DFT results

At the HSE03 level, zirconium diselenide (ZrSe2) (space group P-6m2, hexagonal) shows a calculated E_gap of 0.43 eV. When ZrSe2 (P-3m1) is measured, the band gap is 1.18 eV. At the GGA-PBEsol level, BaRuO4 (space group I41/a, tetragonal) (remark: not the ground state) shows a formation energy per atom of -1.64 eV per atom. At the GGA-PBEsol level, Fe5As(010) surface (space group Cmmm, orthorhombic) (17.8 Å film) shows a mean nearest-neighbor separation of 2.426 Å, a slab thickness d between the centres of the outermost atoms of 15.97 Å and a shortest interatomic distance of 2.416 Å. At the PET-OMAD-S (machine-learned potential) level, Ca2Pt2In (space group C2/c, monoclinic) shows a modulus of rigidity (Hill average) of 29.64 GPa, a Young's modulus (Voigt–Reuss–Hill average) of 78.52 GPa, a Hill-averaged Poisson ratio of 0.324, a longitudinal acoustic velocity (polycrystalline average) of 3.603 km s⁻¹, a S-wave velocity of the polycrystalline material of 1.837 km s⁻¹ and a θD from elastic constants of 218.3 K. At the PET-OMat-S (machine-learned potential) level, SrGeV2O8 (space group C2/m) shows a bulk modulus K of 61 GPa. At the mBEEF level, InSnSb (space group R3m, rhombohedral) (remark: doubtful: it includes the strain energy of another functional's geometry) shows a formation energy per atom of 0.01 eV per atom. At the r²SCAN level, Sr2AgCuO4 (space group P4/mmm, tetragonal) shows a C44 of 38.97 GPa, a Hill-averaged Poisson ratio of 0.271, a longitudinal acoustic velocity (polycrystalline average) of 5.631 km s⁻¹, a S-wave velocity of the polycrystalline material of 3.155 km s⁻¹ and a θD from elastic constants of 433.3 K. According to GFN1-xTB (tight binding), Nb3Se4 (space group P63/m, hexagonal) has a density of electronic states g(E) within roughly 0.4 eV on either side of the Fermi level of 0.958 states/eV per atom.